First-principles data

Formula & Space group & Functional & ΔEf [eV atom⁻¹] & lab value \\
\hline
L21 Ni2MnSn & - & DFT (PBE) & -0.1 & formation enthalpy -119 kJ/mol (give or take 0.03, by high-temperature direct reaction calorimetry) \\
BiSbTeSe2 & No. 160 & HSE06+D3 & -0.3 & - \\
stannite Cu2ZnGeSe4 & I-42m & OFR2 & -0.4 & - \\
Cs2HgSe2 & Pbam & DFT-LDA & -0.9 & - \\
Co2SiO4 (cobalt(II) orthosilicate) & No. 62 & BEEF-vdW & -1.6 & formation enthalpy -1412 kJ/mol (olivine, 298.15 K) \\
Ga2Sn2S5 & No. 33 & DFT-LDA & -0.6 & - \\
BeTe & F-43m & r2SCAN meta-GGA & -0.5 & - \\
TbN & Fm-3m & rev-vdW-DF2 & -1.9 & formation enthalpy -350 kJ/mol, or -1.8 eV/atom (powder, 298 K, oxide melt solution calorimetry) \\